Simulation summary

formula	space group	case	experiment	theory	result
TeO3	R-3c	-3% biaxial strain in the (0001) plane, other dimensions held	unstrained TeO3 (VF3-type rhombohedral (phase I, beta-TeO3), R-3c): band gap = 3.25 eV (powder)	SOGGA11-X	calculated Eg 5.62 eV
Ta₂Nb	C2/m, #12	-	-	SG4	density of states within about 0.4 eV of the Fermi energy 1.347 states/eV per atom
CaIr₂SiSn	I4mm, #107	-	-	PET-OMAD-S (machine-learned potential)	wavenumber of the lowest-lying optical phonon at the Brillouin zone centre (negative if imaginary) 110.7 1/cm
Hf₃NbC₂N₂	P4/mmm, #123	-	-	r²SCAN+SOC	density of states within about 0.2 eV of the Fermi energy 0.283 states/eV per atom